Computed values

According to HSE06, LiYGe (Pnma) (no spin) has a heat of formation of -0.81 eV per atom.

According to r2SCAN+rVV10, RbAgAc2Se4 (R-3m) has a heat of formation of -1.76 eV per atom.

At the PBE level, Cs3AsO4 (I-42m) shows a heat of formation of -1.62 eV per atom. In experiments on Cs3AsO4 (phase not stated), the formation enthalpy is -1668.5 kJ/mol (298.15 K).

According to r2SCAN, OsSiSe (Pmn21) (no spin) has a heat of formation of -0.26 eV per atom.

According to r2SCAN+D4, Y2H5Cl (R3m) has a heat of formation of -0.99 eV per atom.

According to r2SCAN, K4LiIO6 (C2/m) has a heat of formation of -1.41 eV per atom.

At the r2SCAN level, BeMoO4 (P3121) shows a heat of formation of -2.37 eV per atom.

At the r2SCAN level, CePt3B (P4mm) shows a heat of formation of -0.97 eV per atom.

At the r2SCAN level, perovskite CaMnO3 (Pnma) shows a heat of formation of -2.62 eV per atom. Experiment gives it a formation enthalpy of -1238 kJ/mol (powder).

At the r2SCAN+U level, Rb2Fe(SO4)F2 (P21/m) shows a heat of formation of -2.24 eV per atom.

At the r2SCAN level, Mn3Al2Si4 (C222) shows a heat of formation of -0.20 eV per atom.

According to r2SCAN, AgAsSe2 (Cc) has a heat of formation of -0.13 eV per atom. Experimentally, AgAsSe2 (phase not stated) has a formation enthalpy of -54.4 kJ/mol (298 K, EMF).

According to PBE, Cu2B2S3 (P31m) has a heat of formation of -0.26 eV per atom.

At the r2SCAN+U+rVV10 level, Fe(OH)3·H2O (Cc) shows a heat of formation of -1.20 eV per atom.

According to r2SCAN+rVV10, RbTl2SbF6 (P1) has a heat of formation of -2.39 eV per atom.

At the r2SCAN level, ScFe6P4 (P-6m2) shows a heat of formation of -0.55 eV per atom.

At the r2SCAN level, ScNi4Au (F-43m) shows a heat of formation of -0.38 eV per atom.

At the PBE level, Pb2CdF6 (P21/c) shows a heat of formation of -2.29 eV per atom.

According to HSE06, LiLuSe2 (R-3m) has a heat of formation of -1.86 eV per atom.

At the r2SCAN+rVV10 level, Na3SrNbO5 (C2/m) shows a heat of formation of -2.54 eV per atom.

According to r2SCAN, K2ZnTe2 (P-4m2) has a heat of formation of -0.94 eV per atom.

According to r2SCAN, NaCaIr2As2 (P21) (no spin) has a heat of formation of -0.57 eV per atom.

At the r2SCAN+rVV10 level, BaBi3O5Cl (Cm) shows a heat of formation of -1.67 eV per atom.

At the r2SCAN+U level, LiMnPO4 (Cc) shows a heat of formation of -2.49 eV per atom.

At the PBE level, SrMgAg2 (Fm-3m) shows a heat of formation of -0.20 eV per atom.

According to PBE, LaHfBO5 (C2) has a heat of formation of -3.13 eV per atom.

At the HSE06 level, SrAl2H8 (C2/m) shows a heat of formation of -0.21 eV per atom.

At the r2SCAN level, BaVO3 (P63/mmc) shows a heat of formation of -2.98 eV per atom.

According to r2SCAN, Ag2TiO3 (Fddd) has a heat of formation of -1.64 eV per atom.

According to r2SCAN, CaCrN (P42/mmc) has a heat of formation of -0.66 eV per atom.

According to r2SCAN+rVV10, Gd(OH)3 (P63/m) has a heat of formation of -2.11 eV per atom.

At the PBE level, ZrTiN2Cl2 (Pmm2) shows a heat of formation of -1.66 eV per atom.